First-principles data

ordered Ba0.5Ca0.5Al2 (space group Pmmm), neutral native Al interstitial, 24-atom cell by r2SCAN meta-GGA => density of states within about 0.4 eV of the Fermi energy 0.461 states/eV per atom
ordered PtGe0.5Si0.5 (space group P2_1/m) by r2SCAN+rVV10 => formation energy from the elements -0.58 eV per atom
(110)-oriented zincblende TaC surface, 17.0 Å film by r2SCAN meta-GGA => nearest-neighbor distance averaged over all atoms 2.059 Å, film thickness measured between the outermost atomic centers 15.41 Å, smallest interatomic separation 2.009 Å
ordered In0.25Ga0.75Te (space group I-42m) by DFT-LDA => formation energy from the elements -0.20 eV per atom
Al4 N5 Y1 (space group R-3m), C at the N position (site 1 of 3), 20% C by DFT (PBEsol) (remark: doubtful) => net μ_spin per cell 0.209 μ_B, largest atomic spin magnetic moment 0.097 μ_B
(11-20)-oriented In1 Se2 Ta1 surface (space group P-6m2), 5.1 Å film by DFT (PBEsol) => density of states within about 0.2 eV of the Fermi energy 0.523 states/eV per atom
Ge1 Si1 W1 (space group I4mm) by DFT (PBEsol) => lowest q = 0 optical phonon frequency ν_opt (minus sign if imaginary) 186.5 1/cm
Si3 V2 W3 Zr1 (space group Amm2) by DFT (PBEsol) => density of states within about 0.4 eV of the Fermi energy 0.590 states/eV per atom, excess enthalpy over a mechanical mixture of P-62m ZrWSi and P-62m VWSi 36.22 meV/atom
ζ′-Au5Sn, In at the Sn position, 1 in 4 by DFT (PBE) => lattice parameter a 5.138 Å, lattice parameter c 14.83 Å, ⟨d_NN⟩ (dopant site, 12-fold coordination) 2.979 Å, volume change per atom -0.301 %
(100)-oriented Al2 As2 Ga1 N1 surface (space group Imm2), 5.7 Å film by r2SCAN+D3(BJ) => ionisation energy 5.42 eV
(110)-oriented half-Heusler ScNiSb surface (space group F-43m), 19.2 Å film by PBE0 => computed band gap 1.03 eV; vs measured: bulk ScNiSb (F-43m): band gap = 0.38 eV (Arrhenius fit of resistivity)
(10-10)-oriented F6 Rb2 Sn1 surface (space group P-3m1), 5.4 Å film by PET-MAD-S 1.6 (machine-learned potential) => surface energy σ 0.27 J/m^2
Bi2Te3-type In2Te3, free-standing 2D crystal, 2 layers by PBE+D3(BJ) => cleaving energy 0.55 J/m^2
SnSiGe2O8 (space group P-1) by DFT (PBE) (remark: doubtful: the cell and its end members may not have kept one structure) => excess enthalpy over a mechanical mixture of P21/c SnGeO4 and P21/c SiGeO4 -16.41 meV/atom
(001)-oriented β-La surface, 7.7 Å film by DFT-LDA => work function Φ 2.99 eV; vs measured: La (P63/mmc): work function = 3.3 eV (thermal work function)
(010)-oriented O4 Ru1 Ti1 surface (space group Cmmm), 10.0 Å film by DFT (PBE) => work function Φ 5.69 eV
Sb2 Se2 Te1 (space group R3m) by HSE06 hybrid DFT => computed direct gap E_g,dir 0.611 eV
ordered Cd0.4Hg0.4Zn0.2S (space group Imm2) by DFT (PBEsol) => lattice parameter a 4.057 Å, b-axis lattice constant 4.060 Å, lattice parameter c 28.98 Å, density 5.926 g cm⁻³, nearest-neighbor distance averaged over all atoms 2.474 Å, smallest interatomic separation 2.359 Å
Co6 Ge4 Si2 Zr1 (space group P-6m2) by DFT-LDA => formation energy from the elements -0.52 eV per atom
CsCl-type ZnAg, neutral B interstitial defect, 32-atom cell by DFT (PBE) => density of states within about 0.4 eV of the Fermi energy 0.261 states/eV per atom
Cu3 Fe1 (space group P4/mmm) by DFT (PBE) => lattice parameter a 2.540 Å, lattice parameter c 7.372 Å, density 8.608 g cm⁻³, nearest-neighbor distance averaged over all atoms 2.540 Å, smallest interatomic separation 2.540 Å
ordered Sn0.25Si0.75C (space group P3m1), N at the C position (site 1 of 4), under -1.5% of biaxial strain in the (0001) plane (on the ordered crystal's own axes), 1 in 16 by DFT (PBEsol) => substitutional energy -0.20 eV
Li1 Na2 O4 Sb1 (space group P-6m2) by MACE-MPA-0 (machine-learned potential) (remark: without LO-TO splitting) => top zone-centre optical mode 790 1/cm
Cu2 Si2 Th1 (space group I4/mmm), neutral Cu vacancy, 25-atom cell by r2SCAN meta-GGA => avg. 1NN radial relaxation around the defect (+ outward, − inward) -0.051 Å, largest atomic shift in the host crystal 0.055 Å
Al1 Ga1 O3 (space group R32) by HSE06 hybrid DFT => computed band gap 5.93 eV; vs measured: Al1 Ga1 O3 (alloy, R-3c): band gap = 6.45 eV (film, XPS energy-loss onset)
Rb2AgInBrCl5 (space group I4mm) by DFT (PBEsol) (remark: doubtful) => orientationally averaged effective hole mass (harmonic average) 0.524 mₑ
Ca2NI (space group R-3m), (11-20) surface, 5.6 Å film by PET-OMat-S+D3(BJ) (machine-learned potential) => surface energy σ 0.88 J/m^2
Cu2 O1 (space group Pn-3m) by HSE06 hybrid DFT => computed band gap 2.13 eV; vs measured: band gap = 2.2 eV (direct)
wurtzite InN (space group P6_3mc), Si at the N position, under -1.5% of biaxial strain in the (0001) plane, 1 in 18 by DFT-LDA (remark: doubtful: it includes the strain energy of another functional's geometry) => substitutional energy 3.78 eV
O9 Pb2 Sr1 Ti3 (space group P4mm), vanadium at the Ti position (site 1 of 3), 8.33% V by DFT (PBE) (remark: doubtful) => largest atomic spin magnetic moment 0.731 μ_B
ordered In0.5Ga0.5S0.5Se0.5 (space group P-6m2) by HSE06 hybrid DFT => computed width of the largest electronic gap close to E_F 1.325 eV, computed gap between the highest occupied and lowest unoccupied levels 1.325 eV
ZnNiCr4Se8 (space group F-43m) by DFT (PBE) (remark: doubtful) => density 5.616 g cm⁻³, nearest-neighbor distance averaged over all atoms 2.443 Å, lattice parameter a 10.45 Å, average bond length from Ni to its 4 closest atoms 2.364 Å, average bond length from Zn to its 4 closest atoms 2.452 Å